We ran SevenNet-0 (machine-learned potential) on Ba2NbZrO6 in P4/mmm and found that its average volume per atom is 14.9 Å³/atom.
When Pd4PbSi in Pmmn, no. 59 is calculated with WC (remark: doubtful: it includes the strain energy of another functional's geometry), the E_f is -0.37 eV per atom.
We ran PBEsol on Fe2CoMn in R3m (-1% biaxial strain in the (0001) plane) (remark: doubtful) and found that its net magnetic moment μ is 0.87 Bohr magnetons per atom.
We ran PET-MAD-S 1.6 (machine-learned potential) on hexagonal La2O3 in P-3m1, no. 164 and found that its average volume per atom is 16.3 Å³/atom. Experiment gives La2O3 (Ia-3) a volume of 18.62 Å³/atom (diffraction).
When an isolated sheet of WHfTe4 (in-plane strain: +1.5%, biaxial) is calculated with PBE (remark: without LO-TO splitting), the ω_max(Γ) is 195 cm-1.
We ran r2SCAN+D3(BJ)-ATM on w-BN in P63mc, no. 186 ((10-10) plane strained biaxially by +1.6%, remaining dimensions unchanged) and found that its calculated direct band gap is 8.791 eV. Experiment gives BN (hexagonal layered, P63/mmc) a smallest direct gap of 6.36 eV (film, 300 K, photocurrent excitation spectroscopy).
We ran PBE on Cd3SSe2 in I4/mmm (remark: doubtful) and found that its density of states within about 0.2 eV of the Fermi energy is 0.132 states/eV per atom.
When SiGe in Cm (-0.8% uniaxial strain along [010]) is calculated with PBE, the directional harmonic mean hole mass ⟨1/m_h*⟩⁻¹ is 0.134 m_0, the strain energy per atom is 0.750 meV atom⁻¹ and the applied uniaxial stress (σ > 0 for tension) is -1.226 GPa.
When FeZrF6 in Fm-3m is calculated with MS2, the density of states within about 0.2 eV of the Fermi energy is 0.786 states/eV per atom, the spin polarization ratio near the Fermi energy is -100 % and the largest atomic spin magnetic moment is 3.645 Bohr magnetons.
We ran MACE-MPA-0 (machine-learned potential) on Sn3N4 in I-43d, no. 220 and found that its bulk modulus is 111 GPa. In experiments on Sn3N4 (Fd-3m), the bulk modulus is 158 GPa (powder, high-pressure X-ray diffraction in argon).
We ran PBEsol on B2 WMo in Pm-3m and found that its average volume per atom is 15.5 Å³/atom.
When GeSi3O8 in Immm (+1.5% biaxial strain in the (010) plane) is calculated with PET-OMat-S (machine-learned potential) (remark: without LO-TO splitting), the ω_max(Γ) is 847 cm-1.
We ran PBE on a sheet of MoSeTe (+0.5% biaxial strain in its plane) and found that its ⟨d_NN⟩ is 2.614 Å, its distance between the outermost atomic planes is 3.466 Å, its shortest Te–neighbor distance in the first coordination shell is 2.721 Å and its maximum distance from Te to its first-shell neighbors is 2.721 Å.
We ran PBE on KSrAl7Ge in P4mm, no. 99 and found that its E_f is -0.13 eV per atom.
We ran CHGNet 0.3.0 (machine-learned potential) on In2PSb in R3m, no. 160 (+0.75% [0001] uniaxial strain) and found that its average volume per atom is 30.7 Å³/atom.
When B2NP in P3m1, no. 156 is calculated with AM05 (remark: doubtful: the gap is so narrow that the bands may be crossed or inverted), the calculated direct band gap is 0.902 eV.
When Ag3Cu3Al2 in R-3m, no. 166 (-2.4% biaxial strain parallel to (0001)) is calculated with MACE-MPA-0 (machine-learned potential), the average volume per atom is 14.4 Å³/atom.
When LuScSi2O7 in C2, no. 5 (shear strain of +3.6% between the [010] and [001] directions) is calculated with HSEsol, the calculated band gap is 6.61 eV.
When CoNi2GeAl2 in P4mm (-1.2% uniaxial strain along [110]) is calculated with PBE, the density of states within about 0.2 eV of the Fermi energy is 0.466 states/eV per atom, the spin polarization ratio near the Fermi energy is -1.98 %, the largest atomic spin magnetic moment is 0.613 Bohr magnetons, the strain energy per atom is 0.878 meV atom⁻¹ and the applied uniaxial stress (σ > 0 for tension) is -1.987 GPa.
We ran PET-MAD-S 1.6 (machine-learned potential) on PdNiAs in P-62m (+2.4% uniaxial strain along [11-20]) and found that its average volume per atom is 13.9 Å³/atom.
We ran PBE+D3(BJ) on NbMoSSe3 in P3m1 and found that its average volume per atom is 19.7 Å³/atom.
We ran PET-MAD-S 1.6 (machine-learned potential) on ZrTiV4Si12 in P2 and found that its average volume per atom is 13.3 Å³/atom.
When In4Se3S in P3m1 is calculated with PBE+D3, the calculated direct band gap is 0.378 eV.
When Cd2Zn2S3Se in P3m1, no. 156 (-1.5% biaxial strain parallel to (0001)) is calculated with PBE0@PBE, the calculated direct band gap is 2.904 eV.